NdFeNi4 in P-6m2 / PBEsol / volume: 13.4 Å^3/atom
CsCl-type AgZn, +2% biaxial strain parallel to (001) / PET-OMAD-S (machine-learned potential) / volume: 15.2 Å^3/atom; vs observed: unstrained AgZn (Pm-3m): volume 15.72 Å³/atom (diffraction)
Al₅NP₄ in Imm2, +0.8% uniaxial deformation along [010] / PBE / volume: 18.4 Å^3/atom
NaC in I41/acd, +1.5% biaxial strain in the (001) plane / PBE / volume: 18.5 Å^3/atom; vs observed: unstrained NaC (I41/acd): volume 18.01 Å³/atom (diffraction)
InPb2ReO6 in Fm-3m / PBEsol / volume: 13.5 Å^3/atom
Ta2Ga3 in P4/m / PBEsol / volume: 15.9 Å^3/atom
TiSiO₄ in P321 / LDA / volume: 18.4 Å^3/atom
Ag₃Zn₃Ge₂ in Pmm2 / PET-OMat-S (machine-learned potential) / volume: 17.2 Å^3/atom
AlB7N8 in P-6m2 / PET-OMAD-S+D3(BJ) (machine-learned potential) / volume: 9.9 Å^3/atom
monoclinic Cu₆Sn₅, +1.5% biaxial strain parallel to (001) / LDA / volume: 17.1 Å^3/atom; vs observed: unstrained Cu6Sn5 (C2/c): volume 17.78 Å³/atom (diffraction)
Mn₂Fe₃Ni₇ in Fmmm, -0.5% biaxial strain parallel to (001) / PBEsol / volume: 10.8 Å^3/atom
Ba3Co4Pt4 in Cmcm / PBE / volume: 22.0 Å^3/atom
HfZrCN in P4/mmm, at a pressure of 4.5 GPa / r2SCAN / volume: 12.1 Å^3/atom
WTi₃Si₃Ge in Pm, +1.2% biaxial strain parallel to (001) / PBE / volume: 15.5 Å^3/atom
Ba₃ZrHf₂O₉ in Cmmm / PBE / volume: 15.0 Å^3/atom
PtAg₃ in Pm3̄m / PBEsol / volume: 16.1 Å^3/atom